Computed values

Q: What does PBE give for LaPt5 [P6/mmm, no. 191]?
A: The ΔEf is -0.8 eV/atom.

Task: estimate the PBEsol result for SrZn2As2 [P-3m1, no. 164].
Answer: elastic stiffness coefficient c33 108.4 GPa, elastic stiffness coefficient c44 19.19 GPa, Poisson's ratio (Voigt–Reuss–Hill average) 0.285, polycrystalline P-wave velocity 4.275 km s⁻¹, vt (polycrystal) 2.344 km s⁻¹ and Debye temperature from elastic constants 278.2 K

Task: estimate the r²SCAN result for KTaS3 [Pm-3m, no. 221].
Answer: density of states N(E) averaged over approximately EF ± 0.2 eV 0.294 states/eV per atom

Experiment gives GaN (P63mc) a volume of 11.52 Å³/atom (diffraction).
Task: estimate the PET-OMAD-S (machine-learned potential) result for wurtzite GaN.
Answer: volume per atom 11 Å³/atom

Measurements on Li2AgIn (F-43m) find a volume of 17.74 Å³/atom (diffraction).
Task: estimate the LDA result for Li2AgIn [F-43m].
Answer: volume per atom 16 Å³/atom

Q: What does PBEsol give for GaAl2N3 [P-3m1, no. 164]?
A: The elastic stiffness coefficient c33 is 616.6 GPa, the elastic stiffness coefficient c44 is 163.5 GPa, the Poisson's ratio (Voigt–Reuss–Hill average) is 0.196, the polycrystalline P-wave velocity is 9.831 km s⁻¹, the vt (polycrystal) is 6.044 km s⁻¹ and the Debye temperature from elastic constants is 966.5 K.

Q: What does PBEsol give for Sr4TeS3 [Pm-3m]?
A: The ΔEf is -2.0 eV/atom.

Task: estimate the PBEsol result for CdZn2O3 [I4/mmm] (on the lattice of MgZn2O3).
Answer: average nearest-neighbor distance 2.039 angstrom and average distance from the Cd site to its 6 nearest neighbors 2.162 angstrom